{"formula": "AlMg2", "sg": "#63", "xc": "r2SCAN", "bulk modulus K [GPa]": 51}
{"formula": "LiGaS2", "sg": "Amm2", "xc": "PET-OMat-S (machine-learned potential)", "polycrystalline shear modulus in the Voigt-Reuss-Hill approximation [GPa]": 18.64, "VRH-averaged elastic modulus E [GPa]": 48.15, "highest Γ-point phonon frequency of the simulation cell [cm⁻¹]": 534.0, "energy difference ΔE with respect to the I-42d ordered configuration [meV atom⁻¹]": 126.9, "Poisson's ratio (Voigt–Reuss–Hill average)": 0.292, "polycrystalline longitudinal sound velocity [km s⁻¹]": 4.718}
{"formula": "AsSSc3Se", "sg": "#44", "case": "(001) plane strained biaxially by -1%", "xc": "PBEsol", "D(E) averaged from about 0.2 eV below to about 0.2 eV above EF [states/eV per atom]": 0.435, "energy relative to the unstrained structure [meV atom⁻¹]": 2.190, "mean in-plane normal stress in the tension-positive convention [GPa]": -1.952}
{"formula": "Al5As3Ga2P4", "sg": "#160", "case": "(10-10) plane strained biaxially by +1.5%", "xc": "r2SCAN", "harmonic mean of the directional hole effective masses [m₀]": 0.259, "energy relative to the unstrained structure [meV atom⁻¹]": 5.046, "mean in-plane normal stress in the tension-positive convention [GPa]": 2.512}
{"formula": "CN5Ti3W3", "sg": "#156", "xc": "OFR2", "calculated band-gap energy [eV]": 0.0}
{"formula": "CoIn3Ni2", "sg": "#123", "xc": "SevenNet-0 (machine-learned potential)", "polycrystalline shear modulus in the Voigt-Reuss-Hill approximation [GPa]": 13.17, "VRH-averaged elastic modulus E [GPa]": 38.23, "C11 [GPa]": 136.9, "C12 [GPa]": 132.0, "C13 [GPa]": 130.6, "C33 [GPa]": 134.9}
{"formula": "AuMn3Ti2", "sg": "#194", "xc": "r2SCAN", "lowest zone-centre optic mode frequency (negative when imaginary) [cm⁻¹]": 72.99}
{"formula": "Ag5NiPt4", "sg": "#47", "case": "constrained to the Co5Pt4Ni lattice", "xc": "LDA", "D(E) averaged from about 0.2 eV below to about 0.2 eV above EF [states/eV per atom]": 0.728}
{"formula": "FeGaRhZr", "sg": "#216", "xc": "MACE-MPA-0 (machine-learned potential)", "lowest zone-centre optic mode frequency (negative when imaginary) [cm⁻¹]": 156.4}
{"formula": "NbS7SeW3", "sg": "#156", "case": "at 2 GPa", "xc": "rev-vdW-DF2", "mean atomic volume [Å³ per atom]": 18}
{"formula": "GeInP", "sg": "#160", "xc": "RPA@r2SCAN", "remark": "doubtful: it includes the strain energy of another functional's geometry", "heat of formation [eV per atom]": 0.1}
{"formula": "HfN4Ta2Zr", "sg": "#160", "xc": "PET-OMat-S (machine-learned potential)", "mean atomic volume [Å³ per atom]": 11}
{"formula": "CoIr4Ru3", "sg": "#38", "xc": "MACE-MPA-0 (machine-learned potential)", "mean atomic volume [Å³ per atom]": 14}
{"formula": "Au7AgCuSn3", "sg": "Imm2", "case": "-2.4% uniaxial strain along [010]", "xc": "HISS", "D(E) averaged from about 0.4 eV below to about 0.4 eV above EF [states/eV per atom]": 0.263}
{"formula": "GaAl6BN8", "sg": "P3m1", "xc": "PET-OMat-S (machine-learned potential)", "mean atomic volume [Å³ per atom]": 10}
{"formula": "CN", "sg": "#58", "case": "at 16 GPa", "xc": "TASK", "remark": "doubtful: the k-points may have missed a band edge, or a crossing of bands", "conduction-band effective mass [m₀]": 0.86}
{"formula": "L12 Fe3Pt", "case": "+1.5% [110] uniaxial strain", "xc": "r2SCAN", "remark": "doubtful: the cells may differ in a second way, such as a distortion that only some of them made, so their differences needn't come from the stated change", "D(E) averaged from about 0.2 eV below to about 0.2 eV above EF [states/eV per atom]": 0.675}
{"formula": "AlCo3Mn5Nb3", "sg": "#156", "xc": "PBEsol", "C33 [GPa]": 399.2, "C44 [GPa]": 84.77, "Poisson's ratio (Voigt–Reuss–Hill average)": 0.328, "polycrystalline longitudinal sound velocity [km s⁻¹]": 6.735, "transverse sound velocity vt of the polycrystalline aggregate [km s⁻¹]": 3.406, "Debye temperature (elastic) [K]": 493.0}
{"formula": "C12H12N2Te2", "sg": "#2", "xc": "HSE06+D3(BJ)", "calculated band-gap energy [eV]": 2.2}
{"formula": "La2O6ScY", "sg": "#14", "xc": "HSEsol", "calculated minimum direct band gap [eV]": 6.123}
{"formula": "CrMn7", "sg": "#139", "xc": "r2SCAN+rVV10", "remark": "doubtful", "mean atomic volume [Å³ per atom]": 15}
{"formula": "Co2NiPtSi2", "sg": "#115", "xc": "r2SCAN", "mean atomic volume [Å³ per atom]": 13}
{"formula": "O3SrTi", "sg": "#99", "case": "constrained to the BaTiO3 lattice", "xc": "PBEsol", "calculated minimum direct band gap [eV]": 2.500, "measured": "unstrained O3SrTi (cubic perovskite, Pm-3m): smallest direct gap = 3.77 eV (single crystal, 300 K, spectroscopic ellipsometry)"}
{"formula": "NbTe4W", "sg": "#8", "xc": "rev-vdW-DF2", "heat of formation [eV per atom]": -0.2}